formula & space group & measured & method & elastic shear modulus [GPa] & Young's modulus E [GPa] \\
\hline
HfGeSi & #63 & - & r²SCAN & 86 & 210 \\
ScHf3C4 & Pm-3m & - & r²SCAN & 161 & 390 \\
Ca$_3$Ga$_2$Sn$_3$O$_{12}$ & #142 & - & r²SCAN & 64 & 165 \\
CaNi$_2$O$_3$(O$_2$) & #59 & - & r²SCAN+U & 39 & 104 \\
FeRh$_3$Al$_4$ & #123 & - & r²SCAN & 111 & 279 \\
CsBa$_2$PCl$_2$ & #194 & - & r²SCAN+rVV10 & 14 & 35 \\
Nb$_{32}$Ge$_{15}$B & #8 & - & GGA-PBEsol & 101 & 258 \\
CdGa7Al7PbAs16 & C2 & - & r²SCAN & 42 & 104 \\
B2 nickel monoaluminide & #221 & shear modulus = 71.5 GPa (polycrystal, 295 K), Young's modulus = 188 GPa & r²SCAN & 84 & 218 \\
Ba2SrH4(CN2) & P4/mbm & - & r²SCAN & 22 & 57 \\
Ta$_4$Pt$_5$Ge$_5$ & #82 & - & r²SCAN & 57 & 154 \\
MgTi$_{36}$InSi$_{16}$N$_{18}$ & #6 & - & r²SCAN & 122 & 301 \\
Na$_2$AlO$_2$ & #166 & - & r²SCAN & 27 & 73 \\
Pd$_2$Te$_3$S & #4 & - & r²SCAN+rVV10 & 21 & 53 \\
GdLu$_7$Mo$_{12}$O$_{48}$ & #1 & - & r²SCAN & 34 & 84 \\
Mg$_3$Ge$_3$V$_2$O$_{12}$ & #146 & - & r²SCAN+U & 103 & 263 \\
In(TeO$_4$)(OH) & #2 & - & r²SCAN & 16 & 41 \\
LiScHf$_4$Zr$_{15}$O$_{39}$ & #1 & - & r²SCAN & 92 & 239 \\
Zr$_{11}$NbSn$_6$ & #162 & - & r²SCAN & 54 & 141 \\
Sn2GeMo3O12 & Pnma & - & r²SCAN & 14 & 33 \\
erbium dichloride (ErCl$_2$) & #194 & - & r²SCAN+D4 & 14 & 36 \\
Ni3Ga2Al & Cmmm & - & GGA-PBEsol & 60 & 161 \\
Y2Fe3Co & R-3m & - & r²SCAN & 59 & 149 \\
zinc-blende AlP & F-43m & - & r²SCAN & 52 & 130 \\
Mn$_3$SnBi & #166 & - & r²SCAN & 30 & 75 \\
FeSi-type ruthenium monosilicide & - & - & r²SCAN & 114 & 292 \\
Pd3Hg & I4/mmm & - & r²SCAN & 35 & 99 \\
SrCaU$_2$O$_8$ & #12 & - & r²SCAN & 60 & 160 \\
TaNi$_6$Te$_2$ & #107 & - & r²SCAN & 54 & 142 \\
CsRu2Ir2Ga2As2 & P-4m2 & - & r²SCAN & 45 & 110 \\
Ba$_{19}$Se$_{21}$ & #2 & - & r²SCAN+rVV10 & 17 & 44 \\
SrSbF$_7$ & #2 & - & r²SCAN & 14 & 37 \\